First-principles data

[r2SCAN0] Ca2Sr2Rb3CsAs4 [Fmm2, orthorhombic], under 1 GPa pressure: calculated minimum direct band gap = 2.970 eV
[HSE06+D3] SbF3 [Ama2, orthorhombic], under 1.5 GPa pressure: calculated minimum direct band gap = 6.110 eV
[HSE06] Bi2O2S [P-3m1]: calculated minimum direct band gap = 2.865 eV
[LC-ωPBE] SnHfCd2O6 [R3, rhombohedral], under biaxial strain of +1.5% in the (0001) plane: calculated minimum direct band gap = 8.927 eV
[optB86b-vdW] SiHF3 [Cmc21], at 4.5 GPa: calculated minimum direct band gap = 8.350 eV
[DSH+SOC] Ga2Cu2STe3 [C2, monoclinic], under biaxial strain of -1% in the (001) plane: calculated minimum direct band gap = 1.650 eV
[HSE06] ZnCaP [C2/m, monoclinic], uniaxially strained by +3% along [010]: calculated minimum direct band gap = 1.208 eV, energy difference ΔE with respect to the unstrained lattice = 4.444 meV/atom, σ (uniaxial, tension positive) = 2.123 GPa
[DSH+SOC] LuY2LaO6 [P3m1, trigonal]: calculated minimum direct band gap = 6.976 eV
[HISS+SOC] InAlP2 [I-42d], +1.5% biaxial strain in the (001) plane: calculated minimum direct band gap = 2.417 eV, energy difference ΔE with respect to the unstrained lattice = 3.912 meV/atom, mean in-plane normal stress in the tension-positive convention = 1.827 GPa [measured: Al0.5In0.5P (alloy, F-43m): smallest direct gap 2.61 eV (film, 6e+17 carriers per cm³, p-type cladding layer in laser structure, photoreflectance)]
[PBEsol] YTaN2O [Pmc21]: calculated minimum direct band gap = 1.888 eV [measured: YTaN2O (alloy, Pnma): band gap 2.1 eV (diffuse reflectance)]
[HISS] ZnCd2BeSe4 [R3m, rhombohedral]: calculated minimum direct band gap = 2.307 eV
[SCAN+rVV10] BeSe [P-3m1, trigonal], lattice fixed to that of BeS: calculated minimum direct band gap = 4.605 eV [measured: unstrained BeSe (zincblende, F-43m): smallest direct gap 5.5 eV (direct gap at zone centre)]
[GW (G0W0 from r2SCAN)] Cd4MgSe5 [R3m, rhombohedral]: calculated minimum direct band gap = 1.841 eV
[DD-RSH-CAM+SOC] α-Zn2V2O7 [C2/c]: calculated minimum direct band gap = 5.901 eV
[DD-PBE0] orthorhombic LaGaO3 [Pnma], +3.6% shear strain between [100] and [010]: calculated minimum direct band gap = 5.910 eV [measured: unstrained LaGaO3 (Pnma): band gap 4.4 eV]
[DD-RSH-CAM] ZnCd2C3N6 [C2/m]: calculated minimum direct band gap = 4.687 eV
[DD-RSH-CAM] SrPb5Te6 [C2/m], +3% biaxial strain in the (010) plane: calculated minimum direct band gap = 1.403 eV
[r²SCAN] AuKC2 [P42/mmc, tetragonal], under biaxial strain of +1.2% in the (001) plane: calculated minimum direct band gap = 2.329 eV
[HSEsol] AlIrZrMg [F-43m, cubic]: calculated minimum direct band gap = 1.978 eV
[PBE0] La2MgGeO6 [R-3, rhombohedral], under 15 GPa pressure: calculated minimum direct band gap = 6.858 eV
[HISS] Al8P7As [F-43m]: calculated minimum direct band gap = 2.436 eV
[r²SCAN] Mg2GeO4 [P-3m1, trigonal], lattice fixed to that of Mg2SiO4: calculated minimum direct band gap = 4.661 eV [measured: Mg2GeO4 (spinel, Fd-3m): optical gap 5.1 eV (film, spectroscopic ellipsometry)]
[HSE06] TaNO [I41md, tetragonal]: calculated minimum direct band gap = 3.027 eV [measured: TaNO (C2/m): smallest direct gap 2.59 eV (powder, optical)]
[HSE06] Ba2La2O2S3 [C2/m]: calculated minimum direct band gap = 3.251 eV
[optPBE-vdW] BiAgLi2S4 [I-42m, tetragonal]: calculated minimum direct band gap = 0.424 eV
[HSE06+D3(BJ)] ThOHI [R-3m, rhombohedral]: calculated minimum direct band gap = 4.299 eV
[HSE06] AlYF6 [Fm-3m, cubic], under biaxial strain of -3% in the (001) plane: calculated minimum direct band gap = 9.690 eV, energy difference ΔE with respect to the unstrained lattice = 26.12 meV/atom, mean in-plane normal stress in the tension-positive convention = -9.571 GPa
[HISS] Ta2CdO6 [C2/m, monoclinic]: calculated minimum direct band gap = 6.215 eV
[DD-RSH-CAM] Mg3N2 [R-3c, rhombohedral], under 16 GPa pressure: calculated minimum direct band gap = 3.322 eV [measured: Mg3N2 (anti-bixbyite, Ia-3) at ambient pressure: band gap 2.8 eV]
[evGW@r2SCAN] SnCd2O4 [Pbam, orthorhombic]: calculated minimum direct band gap = 2.013 eV
[PBE0] TeO2 [Fdd2, orthorhombic]: calculated minimum direct band gap = 5.940 eV [measured: TeO2 (alpha-TeO2 (paratellurite), P41212): smallest direct gap 3.79 eV (powder, diffuse reflectance spectroscopy)]
[M08-SO] Li5NCl2 [Immm, orthorhombic], lattice fixed to that of Li5NBr2: calculated minimum direct band gap = 4.940 eV